Crystal; Space group; Case; Functional; Remark; Result; experimental value
Cl8Cs4HgZn; Pm; -; PET-OMat-S (machine-learned potential); -; bulk modulus K 7 GPa; -
C3CdMg2N6; C2/m; -; PET-MAD-S 1.6 (machine-learned potential); -; "polycrystalline shear wave velocity 3.356 km/s; Debye temperature derived from elastic moduli 494.3 K"; -
rock-salt NTi; Fm-3m; (001)-oriented surface, slab thickness = 4.2 Å; DFT-r2SCAN; -; vacuum work function 2.46 eV; NTi (Fm-3m): work function 4.7 eV
Al2CdSbSr; P3m1; -; DFT-PBEsol; -; density of states within about 0.4 eV of the Fermi energy 0.312 states/eV per atom; -
HfSeTe; P3m1; two-dimensional structure, 3L; PBE+D3(BJ); doubtful; vacuum work function 4.84 eV; -
S4VW; P-6m2; iodine-for-sulfur substitution (I_S) (next to 3 W), 1 in every 16 substituted; PBE+D3(BJ); -; "lattice constant a 3.158 Å; unit cell dimension c 11.95 Å; ⟨dNN⟩ (dopant site, 3-fold coordination) 2.741 Å; change in cell volume per atom 1.624 %"; -
Ge7N16Si5; P1; neutral missing nitrogen atom (v_N) (site 16 of 16), 28-atom supercell, referenced to the pure elements; DFT-PBE; doubtful; defect formation energy 3.47 eV; -
CuPt-ordered AsGa2P; -; (11-20)-oriented surface, slab thickness = 6.0 Å; RPBE; -; CBM depth below vacuum 4.54 eV; -
ZrNbC2; R-3m; (11-20) surface, 4.9 Å film; DFT-PBE; -; vacuum work function 3.66 eV; -
VPt3; Pm-3m; (111) surface, 6.8 Å film; DFT-PBE; -; net magnetization 0.22 μB per atom; -
Ni17Th2; P63/mmc; neutral missing nickel atom (v_Ni) (10-fold site), 38-atom supercell, Th-rich conditions; DFT-r2SCAN; -; defect formation energy 1.36 eV; -
RbAuCl3; C2/m; -; DFT-PBEsol; -; formation energy per atom -1.06 eV atom⁻¹; -
Al9Rh2; P21/c; (001)-oriented surface, slab thickness = 4.3 Å; DFT (LDA); -; vacuum work function 4.34 eV; -
stishovite (SiO2); P42/mnm; (001) surface, 6.7 Å film; HSE06@PBE; -; CBM depth below vacuum 4.11 eV; SiO2 (phase not stated): electron affinity 0.9 eV
Ga2SeTe; P-3m1; two-dimensional structure, 2L; PBE+D3(BJ); -; calculated Eg 1.03 eV; GaTe0.5Se0.5 (alloy, monoclinic, C2/m): band gap 1.8 eV (nanostructure, photoluminescence)
ClGa2ITe2; P2/m; two-dimensional structure, 3L; HSE06@PBE; doubtful; ionization energy 6.55 eV; -
CMoW; I-4m2; -; DFT-PBE; -; density of states within about 0.4 eV of the Fermi energy 0.432 states/eV per atom; -
Co6MoTi; P-6m2; neutral missing cobalt atom (v_Co) (site 1 of 2), calculated in a cell of 24 atoms; AM05; -; density of states within about 0.4 eV of the Fermi energy 1.254 states/eV per atom; -
C2GaV; P3m1; -; DFT-PBEsol; without LO-TO splitting; ω_max(Γ) 674 cm⁻¹; -
Br4ClCs5; I4/m; -; PET-OMAD-S (machine-learned potential); -; c44 3.14 GPa; -
InNiPdSb; Pmn21; (100)-oriented surface, slab thickness = 5.5 Å; optB88-vdW; -; vacuum work function 4.22 eV; -
CoHfSi; F-43m; (110)-oriented surface, slab thickness = 6.1 Å; r2SCAN+rVV10; -; calculated Eg 0.00 eV; -
In2Te5; Cmc21; two-dimensional structure, 2L; r2SCAN+D4; -; ionization energy 5.16 eV; -
C2NbTa; P4/mmm; (110)-oriented surface, slab thickness = 4.4 Å; DFT-r2SCAN; doubtful: it includes the strain energy of another functional's geometry; surface energy γ 1.70 J m⁻²; -